{"formula": "SnSi3", "sg": "P-4m2", "case": "+3% biaxial strain in the (001) plane, other dimensions held", "xc": "PBE", "mean nearest-neighbour distance [Å]": 2.506, "shortest Sn–neighbor distance in the first coordination shell [Å]": 2.627, "maximum first-shell Sn–neighbour separation r_max [Å]": 2.627}
{"formula": "Ag₆PbO₅", "sg": "I4mm", "case": "on the lattice of Na6PbO5", "xc": "PBE", "remark": "doubtful", "DOS near EF (about ±0.4 eV) [states/eV per atom]": 0.207}
{"formula": "Cd₅SnO₆", "case": "2D slab", "xc": "SevenNet-l3i5 (machine-learned potential)", "mean 2D Young's modulus [N/m]": 27.89}
{"formula": "PbBr₂", "sg": "P4₂/mnm", "case": "-1% biaxial strain in the (001) plane", "xc": "PBEsol", "remark": "without LO-TO splitting", "top zone-centre optical mode [cm-1]": 151}
{"formula": "Ga3Al3As5Sb", "sg": "Cm", "case": "+2% biaxial strain in the (001) plane", "xc": "RPBE", "orientationally averaged effective hole mass (harmonic average) [mₑ]": 0.141}
{"formula": "SbVC₂", "case": "2D slab", "xc": "PBEsol", "remark": "doubtful", "valence band maximum below the vacuum level [eV]": 5.94}
{"formula": "Pt₂Co₃AgAl₆", "sg": "P3̄m1", "xc": "PET-OMat-S (machine-learned potential)", "atomic volume [Å3/atom]": 13.5}
{"formula": "LaOI", "sg": "P4/nmm", "xc": "PBE+D3(BJ)", "remark": "without LO-TO splitting", "top zone-centre optical mode [cm-1]": 446}
{"formula": "Zn2SiGeN4", "sg": "Pc", "case": "+2% biaxial strain in the (001) plane", "xc": "MACE-MPA-0 (machine-learned potential)", "atomic volume [Å3/atom]": 11.5}
{"formula": "InGaAl₂O₆", "sg": "Cm", "xc": "HSE06@PBE", "calculated Eg^dir [eV]": 4.488}
{"formula": "EuGe2-type CaSi₂", "sg": "P3̄m1", "observed": "CaSi2 (6-layer polytype, R-3m): band gap = 0 eV (metallic, no gap)", "xc": "WC", "calculated E_gap [eV]": 0.00}
{"formula": "ScGaAl₂N₄", "sg": "Cm", "xc": "r2SCAN+rVV10", "orientationally averaged effective hole mass (harmonic average) [mₑ]": 2.141}
{"formula": "SiGa", "sg": "F4̄3m", "xc": "r²SCAN", "remark": "doubtful", "total energy with respect to the I4̄m2 structure [meV atom⁻¹]": -42.02}
{"formula": "Pt₆GeSi₂", "sg": "P6̄", "case": "+2% uniaxial strain along [0001]", "xc": "LDA", "DOS near EF (about ±0.2 eV) [states/eV per atom]": 0.220}
{"formula": "AlSc₃O₆", "sg": "R3", "case": "+3% uniaxial strain along [0001]", "xc": "rigid-ion Morse (force field)", "E_strained − E_unstrained [meV atom⁻¹]": 7.606, "uniaxial stress σ (positive in tension) [GPa]": 7.566}
{"formula": "CoPd2Ni", "sg": "Cmmm", "xc": "EAM (force field)", "remark": "without LO-TO splitting", "top zone-centre optical mode [cm-1]": 261}
{"formula": "Hf₅NbN₆", "sg": "C2/m", "xc": "PBE", "heat of formation [eV/atom]": -1.65}
{"formula": "SnPbSSe", "case": "2D slab", "xc": "LDA", "a [Å]": 4.154, "mean nearest-neighbour distance [Å]": 2.645, "separation of the outermost nuclei along the surface normal [Å]": 2.747, "shortest Sn–neighbor distance in the first coordination shell [Å]": 2.557, "maximum first-shell Sn–neighbour separation r_max [Å]": 2.557}
{"formula": "CaPbHfTiO₆", "sg": "Pm", "case": "at 12 GPa", "xc": "PBEsol", "remark": "doubtful: the cells may differ in a second way, such as a distortion that only some of them made, so their differences needn't come from the stated change", "calculated Eg^dir [eV]": 2.552}
{"formula": "HfZrGe₂O₈", "sg": "I4̄", "case": "+0.75% biaxial strain in the (100) plane", "xc": "SevenNet-l3i5 (machine-learned potential)", "atomic volume [Å3/atom]": 10.8}
{"formula": "PbSn₄S₅", "sg": "I4/mmm", "case": "+2% uniaxial strain along [001], other dimensions held", "xc": "PBEsol", "mean nearest-neighbour distance [Å]": 2.863, "shortest S–neighbor distance in the first coordination shell [Å]": 2.850, "maximum first-shell S–neighbour separation r_max [Å]": 3.029}
{"formula": "Ti₂GeO₆", "sg": "C222", "xc": "GW (G0W0 from PBEsol)", "calculated Eg^dir [eV]": 6.201}
{"formula": "SC16 AlAs", "observed": "AlAs (zinc blende, F-43m): electron mass = 0.71 m_e (density-of-states)", "xc": "PBEsol", "CBM effective mass [mₑ]": 0.04}
{"formula": "Cs₂RbBiF₆", "sg": "Fm3̄m", "xc": "PET-MAD-S 1.6 (machine-learned potential)", "remark": "without LO-TO splitting", "top zone-centre optical mode [cm-1]": 447}